Within PBEsol, HfNbO4 (I41/a) is found to have a D_calc of 8.660 g/cm3, a mean nearest-neighbour distance of 2.003 Å, an a of 5.023 Å, a unit cell dimension c of 10.20 Å and a smallest separation between any niobium atom and another atom of 1.979 Å. tantalum diarsenide (C2/m) was studied in PBE, where its D_calc equals 9.983 g/cm3, its mean nearest-neighbour distance equals 2.624 Å, its a equals 9.445 Å, its lattice parameter b equals 3.421 Å, its unit cell dimension c equals 7.843 Å and its interaxial angle β in the conventional cell equals 119.7 degrees. As measured, it has a density of 10.34 g/cm³ (NbAs2 type, X-ray density, X-ray diffraction) and a = 9.338, b = 3.385, c = 7.757 Å (monoclinic NbAs2-type, single crystal, 300 K, single-crystal X-ray diffraction, on the paper's own axes). ditantalum nitride (P6₃/mmc) was studied in PBE, where its D_calc equals 15.33 g/cm3, its mean nearest-neighbour distance equals 2.234 Å, its a equals 2.948 Å, its unit cell dimension c equals 10.82 Å and its average nearest-neighbor distance at the 3-coordinate Ta site equals 2.234 Å. In the lab, Ta2N (hexagonal, P63/mmc) shows a density of 15600 kg/m³, or 15.6 g/cm³. K3 Rb1 Se1 Te4 (Ima2) was studied in PBE, where its D_calc equals 3.367 g/cm3, its mean nearest-neighbour distance equals 3.083 Å, its a equals 10.37 Å, its lattice parameter b equals 10.30 Å and its unit cell dimension c equals 14.62 Å. Within LDA, TaVS5 (Pm) is found to have a D_calc of 4.807 g/cm3, a mean nearest-neighbour distance of 2.269 Å, an a of 4.530 Å, a lattice parameter b of 4.114 Å, a unit cell dimension c of 7.274 Å and an interaxial angle β in the conventional cell of 91.81 degrees. NaAgCl₂ (sodium silver chloride) (P3̄m1) was studied in PBEsol, where its D_calc equals 3.990 g/cm3, its mean nearest-neighbour distance equals 2.754 Å, its a equals 3.934 Å and its unit cell dimension c equals 18.80 Å. Within PBE, As1 Cd1 Mg2 P1 (P3m1) is found to have a D_calc of 4.170 g/cm3, a mean nearest-neighbour distance of 2.685 Å, an a of 4.247 Å, a unit cell dimension c of 6.805 Å and an average nearest-neighbor distance at the 4-coordinate Cd site of 2.687 Å. Pb2SSe (P4mm) was studied in rev-vdW-DF2, where its D_calc equals 7.788 g/cm3, its mean nearest-neighbour distance equals 2.979 Å, its a equals 4.286 Å, its unit cell dimension c equals 6.100 Å and its smallest separation between any lead atom and another atom equals 2.944 Å.